- KSnAs [P63mc]: r2SCAN+rVV10 min. optical phonon freq. (Γ point) 39 cm-1, highest phonon frequency at Γ with the non-analytical term correction 223 cm-1
- Pd7Ga3 [C2/m]: DFT (r2SCAN) crystal density 10.82 g/cm^3, energy above the convex hull of competing phases 44 meV/atom, cohesive energy of the solid 4.27 eV/atom, electronic DOS g(E$_{F}$) 0.31 per eV per atom
- rhombohedral BiInO$_{3}$ [R3c]: hybrid DFT (HSE06) calculated bandgap 4.26 eV
- rhombohedral Ca$_{3}$Cu$_{2}$S$_{2}$F$_{4}$ [R-3m]: optB86b-vdW enthalpy of formation -2.69 eV/atom
- α-BeH$_{2}$ [Ibam]: hybrid DFT (HSE06) calculated smallest valence-to-conduction band separation at the same k-point 6.72 eV
- Li8BaCd [C2/m]: r2SCAN+rVV10 net spin moment 0.03 μB/atom
- rhombohedral ScRh$_{3}$H$_{2}$ [R-3m]: DFT (r2SCAN) atomic volume 11.2 Å³ per atom
- BaTlIn2Pb [I-4m2]: DFT (r2SCAN) atomic volume 32.6 Å³ per atom
- LiZnI7 [P1]: DFT (r2SCAN) static dielectric constant 10.2
- tetragonal RbScSe$_{4}$ [P4/nbm]: hybrid DFT (HSE06) calculated smallest valence-to-conduction band separation at the same k-point 1.60 eV
- MgMn2Bi2 [P-3m1]: DFT (r2SCAN) hole effective mass in the heaviest direction 1.51 m₀, energy separation to the next band at the valence band maximum 0.00 eV, smallest vertical gap to the next band up among states near the conduction band edge 0.56 eV, minimum VB1–VB2 splitting over states near the VBM 0.00 eV
- cubic Rb$_{2}$LiAlH$_{6}$ [Fm-3m]: r2SCAN+rVV10 crystal density 2.72 g/cm^3, energy above the convex hull of competing phases 23 meV/atom, cohesive energy of the solid 2.46 eV/atom
- PdP2 [C2/c]: DFT (r2SCAN) crystal density 5.52 g/cm^3, energy above the convex hull of competing phases -166 meV/atom, cohesive energy of the solid 4.12 eV/atom [experiment: density = 5.631 g/cm³ (monoclinic, single crystal, X-ray density, single-crystal X-ray diffraction)]
- α-MnAs [P63/mmc]: DFT (r2SCAN) atomic volume 17.4 Å³ per atom [experiment: MnAs (Pnma): volume = 16.73 Å³/atom (diffraction)]
- hexagonal Sr$_{2}$Mg$_{3}$Al [P6$_{3}$/mmc]: r2SCAN, from the optical spectrum intraband plasma energy ħω_p 3.06 eV
- rhombohedral In$_{2}$MoS$_{2}$ [R3m]: r2SCAN+rVV10 flat-surface solar absorptance 35 %, LSPR quality factor −ε′/ε″ (λ = 633 nm) 0.57, power reflection coefficient at 633 nm 66 %, luminous transmittance in daylight (10 nm film) 41 %, reflectance contrast between polarisations at 633 nm 6 points, ω$_{p}$,mid/ω$_{p}$,max (principal values) 1
- rhombohedral CuPaCl$_{6}$ [R3]: DFT (r2SCAN) (remark: without LO-TO splitting) highest phonon wavenumber at q = 0 (without LO–TO splitting) 324 cm-1
- tetragonal BaCu$_{2}$S$_{2}$ [I4/mmm]: r2SCAN, of the electrons alone birefringence 0.113, index of refraction 2.908
- triclinic Hg$_{3}$O$_{2}$ [P-1]: rev-vdW-DF2 crystal density 11.30 g/cm^3
- triclinic CaNbVO$_{6}$ [P1]: DFT-PBEsol static dielectric constant 19.8
- triclinic Y$_{2}$SiO$_{4}$(CN$_{2}$) [P-1]: r2SCAN+rVV10 enthalpy of formation -2.65 eV/atom
- hexagonal LiZnSb: DFT (r2SCAN) electron effective mass m* 0.28 m₀
- RbAuZn [P4/nmm]: DFT-PBEsol e-ph-limited resistivity at room temperature, minimised over current direction 14.46 micro-ohm cm, electrical resistivity anisotropy ratio (max/min) 11.04, ρ(300 K) for 8 nm × 8 nm wire 29.0 micro-ohm cm
- tetragonal CaZn$_{2}$Al$_{2}$ [I4/mmm]: DFT (r2SCAN) flat-surface solar absorptance 37 %, LSPR quality factor −ε′/ε″ (λ = 633 nm) 0.00, power reflection coefficient at 633 nm 54 %, luminous transmittance in daylight (10 nm film) 18 %, reflectance contrast between polarisations at 633 nm 8 points, ω$_{p}$,mid/ω$_{p}$,max (principal values) 1